First-principles data

| Formula | Space group | System | Functional | Remark | Result | lab value |
|---|---|---|---|---|---|---|
| Cs2Tl3IBr4 | Cm | - | PET-MAD-S 1.6+D3(BJ) (machine-learned potential) | - | incompressibility 14 GPa | - |
| BeAg2GeS4 | I-4 | Bi substituting for Ge, 1 in 4 | PBEsol | - | substitutional energy 1.5 eV | - |
| La2Pd2Au3 | C2/m | neutral B interstitial, 28-atom cell, from the pure elements | PET-MAD-S 1.6 (machine-learned potential) | - | energy of formation 1.1 eV | - |
| RuPt2(001) surface | I4/mmm | 11.7 Å thick film | optB88-vdW | doubtful: it includes the strain energy of another functional's geometry | surface energy σ 1.9 J/m^2 | - |
| HfSnSi2O8 | Cmmm | neutral Hf-on-Si antisite defect, calculated in a cell of 24 atoms | HSE06 | - | calculated maximum bandgap in the neighbourhood of the Fermi energy 5.107 eV; calculated ε(lowest unoccupied) − ε(highest occupied) 5.107 eV | - |
| MgVO3 | Cmcm | Ni substituting for vanadium, x_Ni = 16.7% | r²SCAN | - | total magnetic moment per cell 7 μ_B | - |
| InCrO2 | R-3m | (11-20) surface, 7.5 Å film | HSE06 | doubtful | electron work function 3.5 eV | - |
| MoPt6Ni5(001) surface | Immm | 5.7 Å thick film | PBEsol | - | surface energy σ 2.4 J/m^2 | - |
| RbNdS2 | R-3m | - | PBEsol+SOC | - | calculated bandgap energy 0.2 eV | - |
| MnCuSn2S6 | Pm | - | vdW-DF | doubtful: it includes the strain energy of another functional's geometry | ΔE_mix vs. P21/m CuSnS3 and P21/m MnSnS3 -14.14 meV/atom | - |
| Cd5S3Se2 | Cm | P substituting for S (site 1 of 2), substitution level 1/9 | DD-RSH-CAM | doubtful | total magnetic moment per cell 0.500 μ_B; largest atomic spin magnetic moment 0.102 μ_B | - |
| ScGe2Sb3Te8 | Cm | sheet, 1 layer | HSE06 | - | calculated minimum vertical band gap 0.308 eV | - |
| MgCu2SiTe3S | Pc | - | r²SCAN | doubtful | hole eff. mass (directional harmonic avg.) 0.494 m_0 | - |
| PtCu6 | R-3m | neutral vacant Pt site, calculated in a cell of 28 atoms | PBEsol | - | mean density of states in a window of roughly ±0.4 eV centred on E_F 0.320 states/eV per atom | - |
| Sr2CdTeO6 | C2/m | (010) surface, 8.6 Å film | PBEsol | - | calculated bandgap energy 1.4 eV | bulk Sr2CdTeO6 (P21/c): band gap 3.8 eV (powder, diffuse reflectance) |
| Mo2SeTe3 | C2/m | 2D sheet, layer count 2 | r2SCAN+rVV10 | - | valence band maximum below the vacuum level 5.3 eV | - |
| ThAsS(101) surface | P4/nmm | 10.7 Å thick film | SG4 | doubtful | mean density of states in a window of roughly ±0.2 eV centred on E_F 0.283 states/eV per atom | - |
| CaSnO3 | Cmcm | - | r2SCAN+D3(BJ)-ATM | - | electron band mass 0.35 m_0 | - |
| scheelite-type lithium scandium tetrafluoride | - | - | HSE12s | - | calculated bandgap energy 9.6 eV | - |
| Ga2AsSb | P3m1 | - | LDA | - | calculated ε(lowest unoccupied) − ε(highest occupied) 0.000 eV | - |
| LiMgCl2Br | P21/m | - | r²SCAN | - | calculated minimum vertical band gap 5.796 eV | - |
| Ba3O2 | I4_1md | - | TM | - | mean density of states in a window of roughly ±0.2 eV centred on E_F 0.428 states/eV per atom | - |
| Mo4Rh8Co3Ni | Cm | - | r²SCAN | - | average distance between Co and its 12 nearest neighbours 2.657 Å; average distance between Ni and its 12 nearest neighbours 2.658 Å | - |
| Hf2TiCu4Si4 | C2/m | neutral Cu-on-Si antisite defect (next to 6 Cu, 2 Hf and 1 Ti), 33-atom supercell, referenced to the pure elements | r²SCAN | - | energy of formation 0.8 eV | - |